- HgNa2O2 in I4/mmm, #139, +3.6% shear strain between [100] and [001]: PBE (remark: without LO-TO splitting) highest phonon wavenumber at q = 0 (without LO–TO splitting) 595 cm⁻¹
- ordered Hg0.2Zn0.8S0.8Se0.2 in R3m, #160: MACE-MPA-0 (machine-learned potential) G_Hill 26.15 GPa, E_Hill 68.66 GPa, single-crystal elastic constant C11 96.03 GPa, single-crystal elastic constant C12 46.25 GPa, single-crystal elastic constant C13 37.32 GPa, single-crystal elastic constant C33 117.4 GPa
- Ag2ClBr in R-3m, -3% biaxial strain in the (0001) plane: GFN1-xTB (tight binding) strain energy 2.820 meV per atom, mean in-plane stress (negative in compression) -0.614 GPa
- BiAlO4 in I-4, #82: GW (G0W0 from PBE) calculated E_g 3.56 eV
- IrMn3N in Pm-3m: PBEsol (remark: doubtful) V/N 10.3 Å³/atom [measured: volume = 11.98 Å³/atom (diffraction)]
- Cd2ZnS3 in P3m1: MACE-MPA-0 (machine-learned potential) B_0 54 GPa
- PdCuNa4F8 in P-1, #2, +1.2% biaxial strain in the (001) plane: r²SCAN+D3(BJ)-ATM highest spin moment of any atom 0.761 μB
- CoNiTe2 in P-3m1, +2% uniaxial strain along [0001]: PBE (remark: without LO-TO splitting) highest phonon wavenumber at q = 0 (without LO–TO splitting) 185 cm⁻¹